1. CaRuO3 (Pnma): HSE calculated E_gap 0.00 eV; vs experiment: band gap 0 eV (a metal, no gap)
2. W3ZrS8 (#187), Cl at the S position (ClS) (site 1 of 4), on 1 of 24 sublattice sites: PBE+D3(BJ) a 3.240 angstrom, unit-cell edge length c 24.12 angstrom, average distance from the impurity site to the 3 nearest atoms 2.520 angstrom, atomic volume change ΔΩ/Ω0 -0.172 %
3. HfNbCN (P-6m2), (11-20) surface, 5.6 Å film: GGA-PBE calculated E_gap 0.00 eV
4. rock salt LaAs (#225): SevenNet-0 (machine-learned potential) heat of formation -1.57 eV per atom; vs experiment: formation enthalpy -73 kcal/mol (NaCl structure)